DFT results

LAK gives tetragonal copper cadmium germanium selenide (remark: doubtful: it includes the strain energy of another functional's geometry) a heat of formation of -0.45 eV/atom.
TM predicts that monoclinic HfZrV10 (space group C2/m) (under biaxial strain of +1.6% in the (001) plane) has an electronic density of states near the Fermi level (within about 0.4 eV) of 1.627 states/eV per atom.
vdW-DF-cx gives hexagonal LiBa2AgAs2 (space group P-6m2) (remark: without LO-TO splitting) a highest optical phonon frequency at Γ of 343 cm-1.
PET-OMAD-S (machine-learned potential) gives tetragonal Mg3CdSe4 (space group P-4m2) a lowest zone-center optical phonon frequency (negative if imaginary) of 41.27 cm-1.
DFT-LDA predicts that tetragonal TiMoCN (space group P4mm) has an electronic density of states near the Fermi level (within about 0.2 eV) of 0.550 states/eV per atom.
PET-OMAD-S (machine-learned potential) gives tetragonal Sc3InN4 (space group I4/mmm) a volume of 11.5 Å³/atom.
HSE06 hybrid DFT predicts that trigonal NiZn2 (space group P-3m1) has an electronic density of states near the Fermi level (within about 0.2 eV) of 0.346 states/eV per atom and a ⟨vF⟩ of 7.935 10⁵ m/s.
rev-vdW-DF2 predicts that Tl2SnSTe2 (space group P3m1) has a heat of formation of -0.32 eV/atom.
r2SCAN+SOC predicts that orthorhombic La2PdSi (space group Amm2) has a calculated energy gap of 0.00 eV.
DFT (PBEsol) predicts that tetragonal NaAgAl2S4 (space group I-4) (remark: without LO-TO splitting) has a highest optical phonon frequency at Γ of 439 cm-1.
DFT (PBEsol) gives rhombohedral In3AlPAs3 (space group R3m) (-3% [1-100] uniaxial strain) (remark: without LO-TO splitting) a highest optical phonon frequency at Γ of 358 cm-1.
DFT-LDA predicts that orthorhombic Al3BP3As (space group Pmm2) has a heat of formation of -0.36 eV/atom.
r2SCAN meta-GGA gives tetragonal TiNiSi4 (space group P4/mmm) (+1.6% equibiaxial strain in (100), other strain components zero) a bulk resistivity at room temperature of 17.4 μΩ-cm.
rVV10 gives rhombohedral GeSnC3 (space group R-3m) a lowest zone-center optical phonon frequency (negative if imaginary) of -64.58 cm-1.
HSE06 hybrid DFT gives monoclinic Na2SnZrS4 (space group P2/m) a heat of formation of -1.28 eV/atom.
r2SCAN+SOC predicts that tetragonal YPt4CuGa2 (space group P4/mmm) has a heat of formation of -0.65 eV/atom.
DFT (PBEsol) predicts that cubic Be3ZnSe4 (space group P-43m) (under biaxial strain of +1% in the (110) plane) has a volume of 18.5 Å³/atom.
r2SCAN meta-GGA predicts that tetragonal CsRbHgTe (space group I-4m2) has a volume of 42.9 Å³/atom.
DFT (PBEsol) gives LaAu4 (space group I4/mmm) an electronic density of states near the Fermi level (within about 0.2 eV) of 0.364 states/eV per atom, a Hill shear modulus of 20.33 GPa, an E_Hill of 57.62 GPa, an elastic stiffness constant C11 of 159.3 GPa, an elastic stiffness constant C12 of 112.7 GPa and an elastic stiffness constant C13 of 86.59 GPa.
PET-OMat-S (machine-learned potential) gives tetragonal HfMoGa (space group P4/nmm) a volume of 17.6 Å³/atom.
HSEsol predicts that rhombohedral Sn2Ge3S2Se3 (space group R3m) has a calculated energy gap of 0.25 eV.
DFT (PBEsol) predicts that tetragonal SrInAlTe4 (space group P4/nbm) has a θD from the mean sound velocity of 172.5 K.
r2SCAN+D3(BJ)-ATM predicts that monoclinic yttrium niobate (YNbO4) (space group C2/m) has a calculated Eg^dir of 4.363 eV. In the lab, YNbO4 (C2/c) shows a band gap of 4.1 eV (powder, absorption edge and luminescence excitation).
DFT (PBEsol) predicts that trigonal ZrTa5C6 (space group P-3m1) has a bulk resistivity at room temperature of 19.6 μΩ-cm.